Within DFT (r2SCAN), ordered Sn₀.₂₅Si₀.₂₅Ge₀.₅ [Cm] is found to have a S-wave velocity of the polycrystalline material of 3.136 km s⁻¹ and a ΘD (elastic) of 354.7 K. Within Stillinger-Weber (force field), Hg₂S₃Te₆Zn₇ [Cm] is found to have an isotropic shear modulus μ (Hill approximation) of 25.90 GPa, an E_VRH of 69.08 GPa, a largest normal-mode wavenumber at the simulation cell's Brillouin-zone center of 403.2 cm^-1, a mixing energy relative to Hg₃STe₂ and Zn₃STe₂ in the P3m1 structure of 4.100 meV atom⁻¹, a Hill-averaged Poisson ratio of 0.333 and an isotropic aggregate VP of 4.160 km s⁻¹. A nitrogen dopant on an oxygen site (site 1 of 3) in ordered Mg₀.₆Zn₀.₄O [R-3m] (1 in 20) was studied in PBE0, where its computed widest band gap in the vicinity of the Fermi level equals 2.766 eV, its computed ε(lowest unoccupied) − ε(highest occupied) equals 0.000 eV, its M_tot per cell equals 1 μ_B and its maximum local spin moment equals 0.566 μ_B. The (0001) surface of dhcp Co [P63/mmc] (6.1 Å film) was studied in DFT (PBE), where its density of states N(E) averaged over approximately EF ± 0.2 eV equals 1.211 states/eV per atom, its degree of spin polarisation around EF equals -75.04 % and its maximum local spin moment equals 1.692 μ_B. Within DFT (PBE), the (0001) surface of β-Ge3N4 [P63/m] (4.6 Å film) (remark: doubtful: it includes the strain energy of another functional's geometry) is found to have a surface energy γ of 1.97 J/m². Within PET-OMat-S (machine-learned potential), a nitrogen dopant on a carbon site (site 2 of 4) in C₄NbSi₃ [P3m1] (1 in 16) is found to have a substitution energy of -1.74 eV. Within PET-OMAD-S (machine-learned potential), GeSeSn₂Te₂ [P3m1] is found to have a bulk elastic modulus of 38 GPa. CaMg [Cmmm] was studied in DFT (PBE), where its unit cell dimension a equals 3.925 angstrom, its b equals 16.98 angstrom, its lattice parameter c equals 5.659 angstrom, its volumetric mass density equals 1.700 g/cm3, its mean nearest-neighbor separation equals 3.291 angstrom and its minimum nearest-neighbour distance equals 3.161 angstrom. sulvanite-type Cu₃NbS₄ was studied in PET-MAD-S 1.6 (machine-learned potential), where its volume per atom equals 20.8 A^3/atom. In the lab, it shows a volume of 20.80 Å³/atom (294 K, diffraction). The (100) face of emplectite BiCuS₂ (15.4 Å film) was studied in DFT (r2SCAN), where its CBM depth below vacuum equals 4.17 eV. Within DFT (r2SCAN), the (010) face of ordered GeSe₀.₅Te₀.₅ [Cm] (10.1 Å film) is found to have a computed band gap of 0.93 eV. Within PET-MAD-S 1.6 (machine-learned potential), CsI₆PtRb [F-43m] is found to have a S-wave velocity of the polycrystalline material of 1.074 km s⁻¹ and a ΘD (elastic) of 102.6 K.